Simulation summary

GdRhPb (P-62m)
functional: r2SCAN meta-GGA
magnetization M: 0.00 μB per atom

Ni3CuAlSi3 (Pmm2, No. 25)
functional: r2SCAN meta-GGA
magnetization M: 0.00 μB per atom

TiV2O4 (Imma, No. 74)
functional: r2SCAN+U
magnetization M: 0.43 μB per atom

OH2ICl (Cm, No. 8)
functional: r2SCAN+D4
magnetization M: 0.00 μB per atom

Ca2PdPt2Be (P21/m)
functional: r2SCAN meta-GGA
magnetization M: 0.00 μB per atom

V4MoC5 (P-6m2)
functional: DFT (PBE)
magnetization M: 0.00 μB per atom

KTaVCl7 (P4_2/mmc, No. 131)
functional: r2SCAN+rVV10
magnetization M: 0.00 μB per atom

CsKFe4O7 (F-43m, No. 216)
functional: r2SCAN+U
magnetization M: 0.00 μB per atom

TaNb2S6 (R-3m)
functional: r2SCAN+D3
magnetization M: 0.00 μB per atom

Cs2Na2TiTe4 (C222)
functional: r2SCAN+rVV10
magnetization M: 0.00 μB per atom

Re3BC (P-3m1, No. 164)
functional: r2SCAN meta-GGA
magnetization M: 0.00 μB per atom

6H-Ba3ZnSb2O9
functional: r2SCANh
magnetization M: 0.00 μB per atom

Mn3FeGeSb (Pmm2, No. 25)
functional: r2SCAN meta-GGA
remark: the magnetic order is undecided
magnetization M: 1.01 μB per atom

K5TlO4 (Pmmn, No. 59)
functional: r2SCAN meta-GGA
magnetization M: 0.00 μB per atom

KNi2AlO6 (Cmcm, No. 63)
functional: r2SCAN+rVV10
magnetization M: 0.00 μB per atom

Cs2SrCaBr6 (I4/m, No. 87)
functional: r2SCAN+rVV10
magnetization M: 0.00 μB per atom

K3Cu2Mn2F12 (P2)
functional: r2SCAN+U
magnetization M: 0.37 μB per atom

CsRbBr2 (R-3m)
functional: r2SCAN meta-GGA
magnetization M: 0.00 μB per atom

LiYSe2 (R-3m, No. 166)
functional: r2SCAN+D4
magnetization M: 0.00 μB per atom

CaFe6Ga6 (Immm, No. 71)
functional: r2SCAN meta-GGA
remark: the magnetic order is undecided
magnetization M: 0.00 μB per atom

CoV2O6 (I4/mmm, No. 139)
functional: r2SCAN meta-GGA
magnetization M: 0.00 μB per atom
experimental value: CoV2O6 (P-1): saturation moment per atom = 0.3222 μB (powder, in a saturating field, 2 K, magnetisation isotherm)

Mg4Ni2SiO8 (I4/mmm, No. 139)
functional: HSE06 hybrid DFT
magnetization M: 0.00 μB per atom

CoP2 (P2_1/c, No. 14)
functional: r2SCAN meta-GGA
magnetization M: 0.00 μB per atom

monoclinic double perovskite Sr2MnTeO6
functional: r2SCAN+U
magnetization M: 0.00 μB per atom